DFT results

Crystal, Space group, Case, Theory, Volume [Å^3/atom], measured
α-titanium, No. 194, +0.75% uniaxial strain along [0001], PBE, 17.4, unstrained Ti (P63/mmc): volume 17.66 Å³/atom (diffraction)
GeBiSbSe4, No. 160, -, LDA, 24.9, -
Rh6PbGe, P-6m2, +1.2% biaxial strain in the (0001) plane, SevenNet-0 (machine-learned potential), 15.5, -
ZnN2O6, No. 205, -3% biaxial strain in the (110) plane, SevenNet-0 (machine-learned potential), 12.0, -
zinc oxide (ZnO), No. 123, -, rVV10, 14.4, ZnO (P63mc): volume 11.80 Å³/atom (diffraction)
Nb3VO8, Cmmm, +1.2% uniaxial strain along [001], r²SCAN, 11.5, -
silica (SiO2), No. 70, +3.6% uniaxial strain along [001], PBEsol, 13.9, unstrained SiO2 (P3221): volume 12.56 Å³/atom (diffraction)
ordered CoTa0.5Nb0.5O4, No. 12, -, PBE+U, 11.9, -
BaLaFe2O6, Fm-3m, spins ferromagnetic, PBEsol, 11.6, -
Mo3WSe8, Imm2, -, rev-vdW-DF2, 20.5, -
cubic cesium lead chloride, No. 221, -1.6% biaxial strain in the (001) plane, SevenNet-0 (machine-learned potential), 37.0, unstrained CsPbCl3 (Pm-3m): volume 35.22 Å³/atom (diffraction)
Bi5Hf3La, No. 189, -, PET-OMat-S (machine-learned potential), 40.8, -
Pt3PbS4, No. 47, -, LDA, 20.4, -
ordered Cd0.2Zn0.8S, No. 160, +2.4% biaxial strain in the (10-10) plane, MACE-MPA-0 (machine-learned potential), 21.9, -
RbBiO2, R-3m, -, r²SCAN, 18.6, -
Ga5AlAs6, Cm, -, GFN1-xTB (tight binding), 23.6, -